Calculated properties

Experimentally, AgSbO3 (R-3) has an optical gap of 2.5 eV (at room temperature, by spectroscopic ellipsometry, on a pressed pellet). We ran r2SCANh on ilmenite AgSbO3 (R-3) and found that its calculated band-gap energy is 1.62 eV.
We ran r2SCAN on Mo8N12Ni3 (No. 149) and found that its D_calc is 8.01 g/cm^3, its formation energy with respect to competing phases is 58 meV/atom, its energy of cohesion is 5.46 eV per atom and its electronic density of states at the Fermi level N(EF) is 0.33 per eV per atom.
We ran r2SCAN on AuInO4Zn2 (No. 194) and found that its energy to release solid Zn is 2.92 eV per Zn atom and its mass of zinc liberated in step 1 relative to initial sample mass is 12.9 %.
When Ni10Co7Fe6Si7O40 (Pm) is calculated with r2SCAN (remark: the magnetic order is undecided), the net spin moment is 0.00 μB per atom.
When AlMn5Ti3 (No. 12) (double counting: fixed, bands: r2scan, kelvin: 600) is calculated with r2SCAN+DMFT at 600 K with a fixed double counting, paramagnetic, the calculated paramagnetic-phase band gap from dynamical mean-field theory is 0.0 eV, the DMFT long-time local moment along one axis in the paramagnetic state, maximum over sites is 0.56 Bohr magnetons and the largest DMFT instantaneous on-site magnetic moment (z component) is 2.13 Bohr magnetons.
We ran r2SCAN+U+rVV10 on Ta2MoO7 (P1) and found that its calculated direct gap Eg^dir is 1.51 eV.
When B2Fe5W (No. 140) is calculated with r2SCAN, the D_calc is 9.05 g/cm^3, the formation energy with respect to competing phases is 405 meV/atom, the energy of cohesion is 5.26 eV per atom and the electronic density of states at the Fermi level N(EF) is 0.58 per eV per atom.
We ran r2SCAN on C5HfTc4 (No. 194) and found that its elastic shear modulus is 156 GPa and its Young's modulus of elasticity is 406 GPa.
When Fe3O3(OH)3·H2O (No. 1) is calculated with r2SCAN+U+rVV10, the D_calc is 3.96 g/cm^3 and the formation energy with respect to competing phases is 21 meV/atom.
We ran r2SCAN on N12Ti7V6 (No. 148) and found that its E_f is -1.63 eV per atom.
When HfZn (No. 221) (ISPIN = 1) is calculated with r2SCAN, the D_calc is 11.48 g/cm^3, the energy of cohesion is 4.15 eV per atom and the electronic density of states at the Fermi level N(EF) is 0.232 per eV per atom.
We ran linear response in PBEsol on FeSiY (No. 129) and found that its EPC constant λ is 0.40.
When L12 MnNi3 is calculated with r2SCAN, the FM stabilisation energy with both spin configurations on a common structure is 117.2 meV per magnetic atom, the Δ(E_AFM − EFM) per +1% volumetric strain is 0.43 meV per magnetic atom, the excess volume ΔV/V of the FM configuration over the antiparallel configuration is 0.33 % and the ratio of magnetic moment magnitudes, parallel to antiparallel spin order is 1.42.
When Ga2GeMn3 (No. 38) is calculated with r2SCAN, the E_f is -0.09 eV per atom.
When ordered In0.5Ga1.5S3 (No. 4) is calculated with r2SCAN+rVV10, the E_f is -0.80 eV per atom.
When Y2Ti3B2 (Cm) is calculated with r2SCAN, the volume is 18.0 Å^3/atom.